Calculated properties

Calculations on Cr6 Sn6 Ti1 (Cmmm) with PBE yield an a of 5.566 Å, a lattice constant b of 9.177 Å and a c of 9.091 Å.
Calculations on In1 Li1 Mn4 O10 (Pm) with PBE+U yield an a of 4.871 Å, a lattice constant b of 3.568 Å, a c of 11.50 Å and an interaxial angle β in the conventional cell of 92.80 °.
With PBE, we obtain for LiPSe2 (Cc) (+0.8% biaxial strain in the (100) plane) an a of 12.31 Å, a lattice constant b of 5.614 Å, a c of 5.579 Å, a density ρ of 3.646 g/cm^3, a mean nearest-neighbour (NN) spacing of 2.403 Å and a shortest P–X distance (X in the first shell) of 2.238 Å.
With rev-vdW-DF2, we obtain for Si4C3Ge (R3m) an a of 3.048 Å, a c of 39.56 Å, a density ρ of 3.458 g/cm^3 and a mean nearest-neighbour (NN) spacing of 1.957 Å.
With PBEsol, we obtain for Ag2 In1 O4 Sc1 (P-3m1) an a of 3.230 Å, a c of 12.43 Å, a density ρ of 6.495 g/cm^3, a mean nearest-neighbour (NN) spacing of 2.078 Å, a shortest Ag–X distance (X in the first shell) of 2.053 Å and a d_max from Ag to its first coordination shell of 2.068 Å.
Measurements on Sn (β (white), I41/amd) find a density of 7290 kg/m³, or 7.29 g/cm³ (293 K). Calculations on Sn (P4/nmm) with PBEsol (remark: doubtful: this method may have relaxed the cell to another structure than the given one) yield an a of 3.970 Å, a c of 3.327 Å, a density ρ of 7.516 g/cm^3, a mean nearest-neighbour (NN) spacing of 3.258 Å, a shortest Sn–X distance (X in the first shell) of 3.258 Å and a d_max from Sn to its first coordination shell of 3.269 Å.
With PBEsol, we obtain for As1 Ga2 N1 (P3m1) (under biaxial strain of -2.4% in the (0001) plane) an a of 3.486 Å, a c of 6.100 Å, a density ρ of 5.909 g/cm^3, a mean nearest-neighbour (NN) spacing of 2.075 Å, a shortest N–X distance (X in the first shell) of 1.948 Å and a d_max from N to its first coordination shell of 2.079 Å.
With PBE, we obtain for SrCa2F6 (I4/mmm) (-1% biaxial strain in the (001) plane) an a of 3.934 Å, a c of 17.05 Å, a density ρ of 3.548 g/cm^3, a mean nearest-neighbour (NN) spacing of 2.408 Å, a shortest F–X distance (X in the first shell) of 2.396 Å and a d_max from F to its first coordination shell of 3.034 Å.
With PBEsol, we obtain for Co1 Ru1 Si4 (P4/mmm) an a of 3.729 Å, a c of 5.849 Å, a density ρ of 5.559 g/cm^3 and a mean nearest-neighbour (NN) spacing of 2.316 Å.
Measurements on unstrained CaS (NaCl type, Fm-3m) find a = 5.68 Å (298 K). Measurements on unstrained CaS (oldhamite, Fm-3m) find a density of 2.58 g/cm³ (specific gravity). With PBE, we obtain for rocksalt CaS (Fm-3m) (under biaxial strain of -1.2% in the (111) plane) an a of 5.680 Å, a density ρ of 2.615 g/cm^3, a mean nearest-neighbour (NN) spacing of 2.840 Å, a shortest S–X distance (X in the first shell) of 2.840 Å, a d_max from S to its first coordination shell of 2.840 Å and a strain component in the direction normal to (111) of 0.814 %.
With PBEsol, we obtain for Bi2 Fe1 O6 Ru1 (R3) (under biaxial strain of -1.2% in the (0001) plane) an a of 5.550 Å, a c of 13.61 Å, a density ρ of 9.207 g/cm^3, a mean nearest-neighbour (NN) spacing of 2.060 Å, a shortest Bi–X distance (X in the first shell) of 2.330 Å and a d_max from Bi to its first coordination shell of 2.406 Å.
With PBEsol, we obtain for Pb2ZrNbO6 (P4/mmm) (+3% uniaxial strain along [001]) an a of 4.058 Å, a c of 8.410 Å, a density ρ of 8.328 g/cm^3, a mean nearest-neighbour (NN) spacing of 2.199 Å, a shortest O–X distance (X in the first shell) of 2.029 Å and a d_max from O to its first coordination shell of 2.164 Å.
With PBEsol, we obtain for N3 Ti2 Zr1 (I4/mmm) (under biaxial strain of +2% in the (001) plane) an a of 3.140 Å, a c of 12.90 Å, a density ρ of 5.981 g/cm^3, a mean nearest-neighbour (NN) spacing of 2.087 Å, a shortest Zr–X distance (X in the first shell) of 2.201 Å and a d_max from Zr to its first coordination shell of 2.220 Å.
With PBEsol, we obtain for Cu3 Ni1 (C2/m) an a of 8.286 Å, a lattice constant b of 2.506 Å, a c of 4.324 Å, a density ρ of 9.370 g/cm^3, a mean nearest-neighbour (NN) spacing of 2.487 Å and an interaxial angle β in the conventional cell of 100.2 °.
Calculations on Ga2 In1 Lu1 O6 (R3) (under biaxial strain of -0.8% in the (0001) plane) with PBEsol yield an a of 5.205 Å, a c of 14.31 Å, a density ρ of 7.793 g/cm^3, a mean nearest-neighbour (NN) spacing of 1.983 Å, a shortest Lu–X distance (X in the first shell) of 2.122 Å and a d_max from Lu to its first coordination shell of 2.267 Å.
With r2SCAN+rVV10, we obtain for H12 N6 O4 Pd1 (C2/m) an a of 10.30 Å, a lattice constant b of 6.987 Å, a c of 5.943 Å, a density ρ of 2.247 g/cm^3, a mean nearest-neighbour (NN) spacing of 1.119 Å and an interaxial angle β in the conventional cell of 112.8 °.
Calculations on LiNbO3-type MnSnO3 with PBEsol (remark: not the ground state) yield an a of 5.382 Å, a c of 14.09 Å, a density ρ of 6.248 g/cm^3 and a mean nearest-neighbour (NN) spacing of 2.062 Å.
Calculations on ordered MoSSe0.5Te0.5 (P3m1) with PBE+D3(BJ) yield an a of 3.258 Å, a c of 12.61 Å, a density ρ of 6.624 g/cm^3, a mean nearest-neighbour (NN) spacing of 2.499 Å, a shortest S–X distance (X in the first shell) of 2.425 Å and a d_max from S to its first coordination shell of 2.427 Å.
With PBEsol, we obtain for In2CS (P3m1) (+2% biaxial strain in the (0001) plane) an a of 3.866 Å, a c of 6.558 Å, a density ρ of 5.355 g/cm^3, a mean nearest-neighbour (NN) spacing of 2.286 Å, a shortest S–X distance (X in the first shell) of 2.566 Å and a d_max from S to its first coordination shell of 2.741 Å.
With PBE+D3(BJ), we obtain for ZrSnS4 (P2/m) (+1% uniaxial strain along [001]) an a of 5.703 Å, a lattice constant b of 3.635 Å, a c of 6.475 Å, a density ρ of 4.185 g/cm^3, a mean nearest-neighbour (NN) spacing of 2.556 Å and a shortest S–X distance (X in the first shell) of 2.554 Å.
Experimentally, IrAl (Pm-3m) has a = 2.987 Å and a density of 13.709 g/cm³ (X-ray). Calculations on B2 IrAl with r2SCAN yield an a of 2.994 Å, a density ρ of 13.56 g/cm^3, a mean nearest-neighbour (NN) spacing of 2.593 Å, a shortest Ir–X distance (X in the first shell) of 2.593 Å and a d_max from Ir to its first coordination shell of 2.593 Å.
As measured, unstrained ScTe (NiAs type, P63/mmc) has a = 4.12, c = 6.748 Å (298 K). As measured, unstrained ScTe (hexagonal, P63/mmc) has a density of 5.65 g/cm³ (298 K). Calculations on NiAs-type ScTe (P6_3/mmc) (under biaxial strain of +3% in the (0001) plane) with PBEsol yield an a of 4.164 Å, a c of 6.700 Å, a density ρ of 5.697 g/cm^3, a mean nearest-neighbour (NN) spacing of 2.930 Å, a shortest Te–X distance (X in the first shell) of 2.930 Å and a d_max from Te to its first coordination shell of 2.930 Å.
Calculations on Eu4 Ga15 Y1 (R-3m) with PBE+U yield an a of 6.397 Å and a c of 36.36 Å.
With PBE+U, we obtain for Au3 Eu1 Ge1 (P4/nmm) an a of 6.396 Å and a c of 5.523 Å.